{"formula": "CdCl2-type cobalt dichloride", "case": "atomically thin sheet, 3-layer slab", "xc": "LDA", "largest local spin magnetic moment μ_spin [μ_B]": 2.465}
{"formula": "L12 FeCu3", "xc": "LDA", "remark": "not the ground state", "largest local spin magnetic moment μ_spin [μ_B]": 2.341}
{"formula": "strontium nickel molybdate", "sg": "I4/m, No. 87", "xc": "GGA-PBEsol", "largest local spin magnetic moment μ_spin [μ_B]": 1.544, "lab value": "ordered moment 1.88 μB (for Ni, 20 K, neutron powder diffraction)"}
{"formula": "beta-H2NiO2", "case": "atomically thin sheet, 2-layer slab", "xc": "r²SCAN+rVV10", "largest local spin magnetic moment μ_spin [μ_B]": 1.686}
{"formula": "LiCrO2", "sg": "C2/m", "xc": "WC", "largest local spin magnetic moment μ_spin [μ_B]": 2.671, "lab value": "LiCrO2 (R-3m): ordered moment 2.68 μB (for Cr, give or take 0.13)"}
{"formula": "ordered Sc0.5Al0.5N", "sg": "P4/mmm, No. 123", "case": "neutral V_Al, 32 atoms per supercell", "xc": "LDA", "largest local spin magnetic moment μ_spin [μ_B]": 0.075}
{"formula": "FeNiCl4", "sg": "C2/m, No. 12", "case": "atomically thin sheet, 2-layer slab", "xc": "LDA", "largest local spin magnetic moment μ_spin [μ_B]": 3.540}
{"formula": "CdMnSe2(11-20) slab", "sg": "R3m, No. 160", "case": "8.6 Å thick film", "xc": "GGA-PBE", "largest local spin magnetic moment μ_spin [μ_B]": 4.323}
{"formula": "K4Li2AsP", "sg": "Amm2, No. 38", "case": "neutral V_Li, -3% biaxial epitaxial strain on (001) (ordered-phase indexing), 32-atom simulation cell", "xc": "GGA-PBE", "largest local spin magnetic moment μ_spin [μ_B]": 0.150}
{"formula": "BST50", "sg": "P4mm, No. 99", "case": "neutral V_Ba, 40 atoms per supercell", "xc": "LAK", "largest local spin magnetic moment μ_spin [μ_B]": 0.122}
{"formula": "VCrO2Br2", "case": "atomically thin sheet", "xc": "GGA-PBE", "largest local spin magnetic moment μ_spin [μ_B]": 2.475}
{"formula": "cesium nickel trichloride", "sg": "P63/mmc, No. 194", "xc": "r²SCAN", "largest local spin magnetic moment μ_spin [μ_B]": 1.601, "lab value": "ordered moment 1.04 μB (for Ni, neutron scattering)"}
{"formula": "Sn2GeSSe5", "case": "In_Sn (next to 2 S and 4 Se) in a sheet, x_In = 16.7%", "xc": "r²SCAN+rVV10", "largest local spin magnetic moment μ_spin [μ_B]": 0.149}
{"formula": "Sr2FeO4", "case": "(001) thin film, roughly 12 angstroms thick, using the ordered phase's crystallographic axes", "xc": "GGA-PBEsol", "largest local spin magnetic moment μ_spin [μ_B]": 2.754}
{"formula": "MoIrO4", "sg": "P21/c", "xc": "GGA-PBEsol", "remark": "doubtful", "largest local spin magnetic moment μ_spin [μ_B]": 0.878}
{"formula": "CdCoF4", "sg": "Cmmm", "case": "(010) surface, 13.9 Å film", "xc": "RPBE", "largest local spin magnetic moment μ_spin [μ_B]": 2.722}
{"formula": "CuAu-ordered In0.5Al0.5As", "sg": "P-4m2, No. 115", "case": "neutral As_i, 32 atoms per supercell", "xc": "RPBE", "largest local spin magnetic moment μ_spin [μ_B]": 0.237}
{"formula": "NiWO4", "sg": "P2/c", "xc": "PBE+U", "largest local spin magnetic moment μ_spin [μ_B]": 1.758, "lab value": "ordered moment 2.25 μB (single crystal, for Ni, single-crystal neutron diffraction)"}
{"formula": "Cr2SbTe", "sg": "P-6m2, No. 187", "xc": "HSEsol", "largest local spin magnetic moment μ_spin [μ_B]": 3.585}
{"formula": "MnBi2Se2Te2", "sg": "R-3m, No. 166", "case": "atomically thin sheet, 2-layer slab", "xc": "r²SCAN+rVV10", "largest local spin magnetic moment μ_spin [μ_B]": 4.321}
{"formula": "ordered Sc0.5In0.5N", "sg": "P-3m1, No. 164", "case": "neutral V_Sc (site 1 of 2), 36 atoms per supercell", "xc": "GGA-PBEsol", "largest local spin magnetic moment μ_spin [μ_B]": 0.153}
{"formula": "ferrous fluoride(001) slab", "sg": "P42/mnm, No. 136", "case": "7.1 Å thick film", "xc": "GGA-PBE", "remark": "not the ground state", "largest local spin magnetic moment μ_spin [μ_B]": 3.730, "density of states within about 0.2 eV of the Fermi energy [states/eV per atom]": 0.351, "spin polarisation of the electronic states near the Fermi level [%]": -100}
{"formula": "CuNi2I6", "sg": "C2/m, No. 12", "case": "atomically thin sheet, 1-layer-thick film", "xc": "HSEsol", "remark": "not the ground state", "largest local spin magnetic moment μ_spin [μ_B]": 1.457}
{"formula": "Li2MnFeV2O8", "sg": "C2/m, No. 12", "xc": "GGA-PBEsol", "largest local spin magnetic moment μ_spin [μ_B]": 3.788}
{"formula": "SrCoNiAs2(100) slab", "sg": "I-4m2, No. 119", "case": "4.0 Å thick film", "xc": "GGA-PBE", "remark": "doubtful", "largest local spin magnetic moment μ_spin [μ_B]": 0.592}
{"formula": "iron(III) antimonate", "sg": "Cmmm, No. 65", "xc": "LDA", "largest local spin magnetic moment μ_spin [μ_B]": 3.683}
{"formula": "Cr3AlO4Cl4", "sg": "Amm2, No. 38", "case": "atomically thin sheet, 2-layer slab", "xc": "LDA", "largest local spin magnetic moment μ_spin [μ_B]": 3.052}
{"formula": "K2PdCl4", "sg": "P4/mmm", "case": "Sr substituting for K, under +0.75% of biaxial strain in the (001) plane, 1 in 8", "xc": "HSE", "largest local spin magnetic moment μ_spin [μ_B]": 0.185}
{"formula": "Ni2SbPS6", "sg": "P31m, No. 157", "xc": "optB88-vdW", "remark": "doubtful: the moment doesn't fit the electron count, so bands are partly filled on this k-mesh", "largest local spin magnetic moment μ_spin [μ_B]": 0.499}
{"formula": "MnAlO3", "sg": "P-1", "xc": "r²SCAN", "largest local spin magnetic moment μ_spin [μ_B]": 3.184}
{"formula": "FePS3", "case": "sheet", "xc": "LAK", "largest local spin magnetic moment μ_spin [μ_B]": 3.514}
{"formula": "CeRu2Si2(100) slab", "sg": "I4/mmm, No. 139", "case": "4.2 Å thick film", "xc": "GGA-PBEsol", "remark": "doubtful", "largest local spin magnetic moment μ_spin [μ_B]": 0.000}